DFT results

r2SCAN+U run on Li₂NiGaO₄ in P2/m finished: atomic volume = 8.6 Å3/atom
r²SCAN run on Ba₃CaSn₂O₉ in P-3m1 finished: atomic volume = 15.2 Å3/atom
r²SCAN run on Hf₂Fe₃Zn in P6₃/mmc finished: atomic volume = 14.7 Å3/atom
r²SCAN run on Y₅NpN₆ in C2/m finished: atomic volume = 14.7 Å3/atom
r²SCAN run on Y₄Ni₃C₅ in C2/m finished: atomic volume = 14.6 Å3/atom
r2SCAN+rVV10 run on RbSe₆ in C2/c finished: atomic volume = 28.7 Å3/atom
r²SCAN run on Pd₂AgZn₅ in I4/mmm finished: atomic volume = 14.4 Å3/atom
r²SCAN run on beta-MoGe2 in I4/mmm finished: atomic volume = 15.0 Å3/atom; vs experiment: MoGe2 (Pnma): volume = 15.65 Å³/atom (diffraction)
r²SCAN run on Pt₃Ag₅ in R-3m finished: atomic volume = 16.3 Å3/atom
r²SCAN run on CoNiRh in Imm2 finished: atomic volume = 11.9 Å3/atom
r²SCAN run on Ba₃AgAl in P2₁/m finished: atomic volume = 42.0 Å3/atom
r2SCAN+rVV10 run on CsGdBeTe₃ in Cmcm finished: atomic volume = 35.1 Å3/atom
r²SCAN run on K3Sr(BO3)2 in P-3m1 finished: atomic volume = 16.3 Å3/atom
r2SCAN+rVV10 run on KSbS₃ in P2₁ finished: atomic volume = 28.1 Å3/atom
r²SCAN run on BaPt₂Zn₃ in P6/mmm finished: atomic volume = 19.6 Å3/atom
r²SCAN run on Os in P63/mmc finished: atomic volume = 14.0 Å3/atom; vs experiment: volume = 13.98 Å³/atom (diffraction)
r²SCAN run on ScCrPt₄Ga₂ in P4/mmm finished: atomic volume = 15.2 Å3/atom
r²SCAN run on Ti₆NbMo₂ in P-3m1 finished: atomic volume = 16.7 Å3/atom
r²SCAN run on TmAc2ScS6 in P21/c finished: atomic volume = 24.9 Å3/atom
r²SCAN run on Na4Mn3NbS8 in R-3m finished: atomic volume = 19.1 Å3/atom
r²SCAN run on TmScO2Te in P21/m finished: atomic volume = 18.2 Å3/atom
r²SCAN run on EuSe₂O₅ in P-1 finished: atomic volume = 15.3 Å3/atom
r2SCAN+U run on BaAg₄Cu₃F₁₂ in Im-3 finished: atomic volume = 15.0 Å3/atom
r²SCAN run on Sr(HF₂)F in P2₁/c finished: atomic volume = 13.6 Å3/atom
r2SCAN+U+rVV10 run on RbMgMnCl₅ in C2/c finished: atomic volume = 26.8 Å3/atom
r²SCAN run on Na₆OSe₂ in P-3m1 finished: atomic volume = 19.9 Å3/atom
r²SCAN run on Pd6Si5 in P21/m finished: atomic volume = 15.0 Å3/atom
r2SCAN+U run on Mg2CrO4 in C2/c finished: atomic volume = 10.3 Å3/atom
r²SCAN run on Sr2Pd4CuP3 in P-4m2 finished: atomic volume = 18.0 Å3/atom
r²SCAN run on Ta₅MnRu₆ in Immm finished: atomic volume = 15.4 Å3/atom
r²SCAN run on YMn₂Al₉ in P6/mmm finished: atomic volume = 16.3 Å3/atom
r2SCAN+rVV10 run on NaIn₂UBr₈ in P2/m finished: atomic volume = 33.2 Å3/atom